DFT results

tetragonal Ti₄Ni₄In₂SbAs (I4̄); r2SCAN+rVV10; volume per atom 16.4 Å3/atom
tetragonal CoPd₈ (I4/mmm); vdW-DF2; volume per atom 16.5 Å3/atom
rhombohedral Sb₃S₂ (R3̄m); HSE06; volume per atom 25.8 Å3/atom
orthorhombic CaAg₂GeS₄ (I222), +1.5% uniaxial strain along [100]; PBEsol; volume per atom 20.9 Å3/atom
MgAg2SnSe4 (I-42m), +0.5% biaxial strain in the (100) plane; HSE06; volume per atom 27.7 Å3/atom
tetragonal Pt₈Ni₂ZnHg (I4/mmm); r2SCAN; volume per atom 14.8 Å3/atom
orthorhombic GeAsSe (Pnna), +0.75% uniaxial strain along [010]; r2SCAN+D3(BJ); volume per atom 25.8 Å3/atom; vs observed: unstrained GeAsSe (Pnna): volume = 24.94 Å³/atom (diffraction)
B20 nickel monosilicide (P2₁3); HSE12s; volume per atom 11.0 Å3/atom; vs observed: NiSi (Pnma): volume = 12.10 Å³/atom (diffraction)
monoclinic Ag₁₀InSn (C2/m); r2SCAN; volume per atom 18.1 Å3/atom
GaAl2N3 (P3m1), +1% biaxial strain in the (0001) plane; MS-PBEl; volume per atom 11.0 Å3/atom
monoclinic MoAu (P2₁/m); r2SCAN; volume per atom 16.9 Å3/atom
tetragonal Li₂HfZnIn₂ (I4mm); PBEsol; volume per atom 17.5 Å3/atom
monoclinic ScSbTi₄O₁₁ (Cm); HSE06; volume per atom 11.9 Å3/atom
orthorhombic tantala (Pmmn), +4.5% biaxial strain in the (001) plane; r2SCAN+D3(BJ); volume per atom 14.9 Å3/atom; vs observed: unstrained Ta2O5 (Pmmm): volume = 12.73 Å³/atom (diffraction)
orthorhombic strontium orthosilicate (Fddd); r2SCAN+D3(BJ)-ATM; volume per atom 15.0 Å3/atom
tetragonal Cu₂FeGeSe₄ (I4̄2m); PBEsol; volume per atom 21.0 Å3/atom
monoclinic OsRuFe₂P₈ (C2/m); PBEsol+U; volume per atom 13.4 Å3/atom
tetragonal MnRh₂Sn (I4/mmm); PBEsol; volume per atom 14.8 Å3/atom; vs observed: MnRh2Sn (Fm-3m): volume = 15.20 Å³/atom (diffraction)
hexagonal diamond Sn (P63/mmc), -1.5% biaxial strain in the (0001) plane; r2SCAN; volume per atom 34.6 Å3/atom; vs observed: unstrained Sn (I41/amd): volume = 27.05 Å³/atom (diffraction)
orthorhombic BaSrMg₃O₅ (Imm2); SevenNet-0 (machine-learned potential); volume per atom 14.1 Å3/atom
InGaAl4N4P2 (Cm); HSE12s; volume per atom 14.2 Å3/atom
cubic RhZnCu₄ (F4̄3m); LAK; volume per atom 13.2 Å3/atom
rhombohedral CaB₂SnO₆ (R3̄c); HSE06; volume per atom 11.1 Å3/atom; vs observed: CaB2SnO6 (R-3): volume = 10.96 Å³/atom (diffraction)
Ag2CdPbS2Se2 (Fmm2); PBEsol; volume per atom 26.1 Å3/atom
orthorhombic Al₃BSb₂As₂ (Amm2); HSE12s; volume per atom 23.2 Å3/atom
In2AlPSb2 (P1); SCAN+rVV10; volume per atom 29.3 Å3/atom
monoclinic tantalum diarsenide (C2/m); mBEEF; volume per atom 17.5 Å3/atom
rhombohedral Na₄ZnAs₂ (R3̄m); PET-MAD-S 1.6 (machine-learned potential); volume per atom 26.4 Å3/atom
Na4OBrI (I4mm); r2SCAN; volume per atom 23.0 Å3/atom
orthorhombic V₆Mo₃ZnW₂ (Immm); PBEsol; volume per atom 14.0 Å3/atom
orthorhombic Zr₂AgZn (Pmm2); r2SCAN; volume per atom 19.1 Å3/atom
trigonal Ti₂Ta₃WC₃ (P3m1); r2SCAN; volume per atom 13.3 Å3/atom